{"formula": "Fe₁₃Co₂", "sg": "C2/m", "case": "(112̄) facet", "xc": "r²SCAN", "work function [eV]": 4.18}
{"formula": "Co2Sn3S3", "sg": "R-3", "case": "(10-11) surface, no spin", "xc": "r²SCAN", "work function [eV]": 4.62}
{"formula": "Pb₈Te", "sg": "I4/mmm", "case": "(321) facet", "xc": "r²SCAN", "work function [eV]": 3.98}
{"formula": "YCo2In", "sg": "Pmma", "case": "(001) surface", "xc": "r²SCAN", "work function [eV]": 3.98}
{"formula": "RuTaO₄", "sg": "I4₁md", "case": "(100) facet", "xc": "r²SCAN", "work function [eV]": 5.43}
{"formula": "TmMnSi", "sg": "Pnma", "case": "(001) surface", "xc": "r²SCAN", "work function [eV]": 3.03}
{"formula": "HfZr₂C₂", "sg": "C2/c", "case": "(131) facet", "xc": "r²SCAN", "work function [eV]": 3.50}
{"formula": "BaNi8As4", "sg": "I4/m", "case": "(101) surface, no spin", "xc": "r²SCAN", "work function [eV]": 3.64}
{"formula": "NiAs-type TiAs", "sg": "P63/mmc", "case": "(10-12) surface", "xc": "r²SCAN+rVV10", "work function [eV]": 4.13}
{"formula": "Zr₂S₃", "sg": "C2/m", "case": "(010) facet", "xc": "GGA-PBEsol", "work function [eV]": 4.19}
{"formula": "Ta₂V₂C₃", "sg": "C2/m", "case": "(201) facet", "xc": "r²SCAN", "work function [eV]": 3.77}
{"formula": "KFe2GeN", "sg": "Cmcm", "case": "(112) surface", "xc": "r²SCAN", "work function [eV]": 2.98}
{"formula": "Tc₃P", "sg": "I4̄2m", "case": "(110) facet", "xc": "r²SCAN", "work function [eV]": 4.41}
{"formula": "ScMo₂O₆", "sg": "P2₁/c", "case": "(101̄) facet", "xc": "r²SCAN", "work function [eV]": 5.27}
{"formula": "Rh₂As", "sg": "Fm3̄m", "case": "(110) facet", "xc": "r²SCAN", "work function [eV]": 4.73}
{"formula": "Fe5Ga2Si", "sg": "C2/m", "case": "(10-2) surface", "xc": "r²SCAN", "work function [eV]": 4.45}
{"formula": "HfVGe", "sg": "I4/mmm", "case": "(112) surface", "xc": "GGA-PBEsol", "work function [eV]": 4.36}
{"formula": "ScRh₃Al₂", "sg": "P3̄m1", "case": "(101̄3) facet", "xc": "r²SCAN", "work function [eV]": 4.25}
{"formula": "MnFe₄", "sg": "Fmmm", "case": "(110) facet", "xc": "r²SCAN", "work function [eV]": 4.02}
{"formula": "kagome FeSn", "sg": "P6/mmm", "case": "(0001) surface", "xc": "r²SCAN", "work function [eV]": 4.68, "measured": "FeSn (hexagonal kagome (alternating Fe3Sn and Sn2 layers), P6/mmm): work function = 4.1 eV (film, (0001) face, secondary electron cut-off photoemission)"}
{"formula": "Fe₃Co₄", "sg": "I4/mmm", "case": "(112) facet", "xc": "r²SCAN", "work function [eV]": 4.46}
{"formula": "TiWP₂", "sg": "P3̄m1", "case": "(202̄1) facet", "xc": "r²SCAN", "work function [eV]": 3.96}
{"formula": "Zr₅S₂", "sg": "C2/c", "case": "(201) facet", "xc": "r²SCAN", "work function [eV]": 3.46}
{"formula": "TiFePt₂", "sg": "I4/mmm", "case": "(102) facet", "xc": "r²SCAN", "work function [eV]": 4.10}
{"formula": "Sc₂Au₂Sn", "sg": "P4/mbm", "case": "(201) facet", "xc": "r²SCAN", "work function [eV]": 3.68}
{"formula": "MnFeB", "sg": "C2/m", "case": "(201̄) facet", "xc": "r²SCAN", "work function [eV]": 4.61}
{"formula": "MnPt₅", "sg": "Cmmm", "case": "(151) facet", "xc": "r²SCAN", "work function [eV]": 5.22}
{"formula": "PdAu", "sg": "R3̄m", "case": "(022̄1) facet", "xc": "r²SCAN", "work function [eV]": 5.21}
{"formula": "MnGa2", "sg": "P4/mmm", "case": "(101) surface", "xc": "r²SCAN", "work function [eV]": 4.35}
{"formula": "Co₅Al₄Si", "sg": "P4/mmm", "case": "(105) facet", "xc": "r²SCAN", "work function [eV]": 4.86}
{"formula": "Nb2AlB6", "sg": "P6/mmm", "case": "(0001) surface", "xc": "r²SCAN", "work function [eV]": 4.76}
{"formula": "rhodium (Rh)", "sg": "Fm3̄m", "case": "(111) facet", "xc": "r²SCAN", "work function [eV]": 5.14, "measured": "work function = 5.46 eV (single crystal, (111) face, recommended value from a review of measurements)"}